Calculated properties

crystal; space group; system; functional; remark; result; experiment
Ni-Cu compound NiCu₂; C2/m; -; GGA-PBE; -; "density 8.904 g/cm^3; mean nearest-neighbour distance 2.516 angstrom; unit-cell edge length a 7.965 angstrom; lattice constant b 3.609 angstrom; unit-cell parameter c 5.059 angstrom; interaxial angle β in the conventional cell 107.6 deg"; -
ZnSiN₂; P3m1; -; MACE-MPA-0 (machine-learned potential); -; K_0 165 GPa; -
Ta-Ag compound TaAg; Cmmm; -; GGA-PBE; -; "electronic DOS in a window of about ±0.2 eV centered on the Fermi energy 0.669 states/eV per atom; mean Fermi velocity ⟨v_F⟩ 5.575 10⁵ m/s"; -
Fe-Pd compound Fe₂Pd; I4/mmm; -; MACE-MPA-0 (machine-learned potential); -; "c44 76.56 GPa; isotropic Poisson ratio (VRH) 0.343; speed of sound (longitudinal, polycrystalline) 4.846 km s⁻¹; transverse elastic wave velocity in the polycrystal 2.372 km s⁻¹; Debye characteristic temperature from elastic data 333.6 K"; -
GeC; R3m; -; HSE; -; calculated band gap 2.83 eV; -
TiHfO4; Cmmm; -; WC; -; ΔE_f -3.39 eV atom⁻¹; TiHfO4 (orthorhombic alpha-PbO2 type, disordered, Pbcn): formation enthalpy = -2034 kJ/mol (powder, 298 K, oxide-melt solution calorimetry with tabulated oxide enthalpies)
MgZn3S4; P3m1; on the lattice of CdZn3S4; GGA-PBEsol; -; "modulus of rigidity (Hill average) 28.22 GPa; VRH-averaged elastic modulus E 73.91 GPa; c11 105.7 GPa; c12 47.91 GPa; c13 37.47 GPa"; -
Ti2CSi; Pmmn; -; r²SCAN; -; mean atomic volume 13.3 Å3/atom; -
MnZnCr3O8; P63mc; -; PBE+U; -; "unit-cell edge length a 5.901 angstrom; unit-cell parameter c 9.620 angstrom"; -
BN; F-43m; +1.2% uniaxial strain along [110]; HSE; -; calculated band gap 5.72 eV; unstrained BN (cubic, F-43m): band gap = 6.4 eV
SiPbN₂F₂; Cmmm; -; GGA-PBE; -; mean atomic volume 13.4 Å3/atom; -
Y₂GeSiO₇; Cm; +1.5% biaxial strain parallel to (010), zero out-of-plane strain; GGA-PBE; -; "mean nearest-neighbour distance 1.808 angstrom; d_min(Ge–first shell) 1.767 angstrom; d_max from Ge to its first coordination shell 1.778 angstrom"; -
lanthanum scandium aluminum oxide La₂ScAlO₆; P4/mmm; at 6 gigapascals; GGA-PBEsol; -; relative volume variation -2.972 %; -
zinc-blende CdTe; F4̄3m; under biaxial strain of -2.4% in the (001) plane; PET-OMAD-S (machine-learned potential); -; minimum optical phonon frequency ω_min at the Γ point (imaginary modes negative) 146.3 cm⁻¹; -
manganese cobalt nickel germanide MnCoNiGe; F4̄3m; lattice parameters set to MnRhNiGe values; revPBE; -; "electronic DOS in a window of about ±0.2 eV centered on the Fermi energy 0.831 states/eV per atom; mean Fermi velocity ⟨v_F⟩ 2.958 10⁵ m/s; near-E_F spin polarization -43.19 %; largest single-site spin moment (m_max) 3.587 μ_B"; -
ordered SnSe₀.₅Te₀.₅; R3̄m; -; HSE06@PBE; doubtful: the step to a band edge, which was taken from another method's bands, may not hold here; calculated band gap 0.00 eV; -
LiBiO2; R-3m; -; WC; -; effective mass of electrons 0.34 m_0; -
cerium silver copper germanide CeAgCuGe₂; I4̄m2; under biaxial strain of +1% in the (001) plane; GGA-PBE; doubtful; "electronic DOS in a window of about ±0.2 eV centered on the Fermi energy 1.576 states/eV per atom; near-E_F spin polarization 78.24 %"; -
molybdenum telluride MoTe₂; -; isolated sheet, +4.8% uniaxial strain along the shortest lattice vector; r²SCAN; -; E_vac − E_VBM 5.13 eV; -
AuCa₆SiN₂; Fm3̄m; lattice parameters set to Ca₆SiGeN₂ values; GGA-PBEsol; -; "isotropic Poisson ratio (VRH) 0.229; speed of sound (longitudinal, polycrystalline) 5.534 km s⁻¹; transverse elastic wave velocity in the polycrystal 3.280 km s⁻¹; Debye characteristic temperature from elastic data 389.4 K"; -
ordered Cd₀.₅Zn₀.₅SiO₃; R3; +3% [11̄00] uniaxial strain; GGA-PBEsol; -; "unit-cell parameter c 14.41 angstrom; density 5.543 g/cm^3; mean nearest-neighbour distance 1.841 angstrom; d_min(Zn–first shell) 1.952 angstrom; d_max from Zn to its first coordination shell 1.977 angstrom; mean lateral strain ε_lat -0.871 %"; -
2H-WSe₂; P6₃/mmc; under biaxial strain of -1% in the (0001) plane; GFN1-xTB (tight binding); -; minimum optical phonon frequency ω_min at the Γ point (imaginary modes negative) 24.03 cm⁻¹; -
Al₃N₂P; P3m1; -; PET-OMat-S (machine-learned potential); -; "c44 67.67 GPa; isotropic Poisson ratio (VRH) 0.267; hardness (Vickers, empirical estimate) 10.74 GPa; speed of sound (longitudinal, polycrystalline) 8.813 km s⁻¹; transverse elastic wave velocity in the polycrystal 4.968 km s⁻¹; Debye characteristic temperature from elastic data 692.2 K"; -
ordered Ga₀.₅Al₀.₅As₀.₅Sb₀.₅; P3m1; -; HSE; -; calculated lowest direct bandgap 1.099 eV; -